chalcopyrite AgInSe2 in I-42d by DFT-PBEsol => elastic constant C44 19.85 GPa, Poisson's ratio (Hill average) 0.378, longitudinal speed of sound in a polycrystal 3.555 km/s, transverse speed of sound in a polycrystal 1.572 km/s, elastic Debye temperature 175.4 K [observed: longitudinal speed of sound = 3.296 km/s (tetragonal chalcopyrite, ceramic, ultrasonic resonance interference), transverse speed of sound = 1.51 km/s (by ultrasonic resonance interference, on a polycrystal), Debye temperature = 138 K (chalcopyrite, single crystal)]
LaAuSb2 in P4/nmm by PET-OMAD-S (machine-learned potential) => elastic constant C44 27.59 GPa, Poisson's ratio (Hill average) 0.309, longitudinal speed of sound in a polycrystal 3.377 km/s, transverse speed of sound in a polycrystal 1.775 km/s, elastic Debye temperature 201.3 K
TiWRuIr in P4mm by MACE-MPA-0 (machine-learned potential) => elastic constant C44 109.2 GPa, Poisson's ratio (Hill average) 0.381, longitudinal speed of sound in a polycrystal 4.484 km/s, transverse speed of sound in a polycrystal 1.969 km/s, elastic Debye temperature 268.3 K
NaYS2 in R-3m, under 2 GPa pressure by PET-OMAD-S (machine-learned potential) => elastic constant C44 29.59 GPa, Poisson's ratio (Hill average) 0.261, longitudinal speed of sound in a polycrystal 5.372 km/s, transverse speed of sound in a polycrystal 3.054 km/s, elastic Debye temperature 364.6 K